Calculated properties

crystal  space group  method  cell volume per atom [Å3/atom]  lab value
Ba5Re3O18N  P6_3cm  DFT (r2SCAN)  15.7  volume = 15.12 Å³/atom (diffraction)
Ti3Pd2Pt3 intermetallic  Immm  DFT (r2SCAN)  15.4  -
MnNi2RhN  P4/mmm  DFT (r2SCAN)  11.0  -
CsCdRhBr6 (cesium cadmium rhodium bromide)  P312  r2SCAN+rVV10  35.8  -
Ba2K4GeSb4  Cc  r2SCAN+rVV10  39.3  -
Cs5NaBr6  C2/m  r2SCAN+rVV10  43.0  -
Ba3Pb2BiO9 (barium lead bismuth oxide)  P-1  DFT (r2SCAN)  16.0  -
SrLa2Cu2O6 (strontium lanthanum copper oxide)  I4/mmm  DFT (r2SCAN)  13.3  -
Co7Ni2Ir  C2/m  DFT (r2SCAN)  11.2  -
Y3GaSi  Cmmm  DFT (r2SCAN)  24.6  -
RbTlSnI4 (rubidium thallium tin iodide)  I4mm  r2SCAN+rVV10  46.8  -
CaPu4O12 (calcium plutonium oxide)  C2/m  DFT (r2SCAN)  16.1  -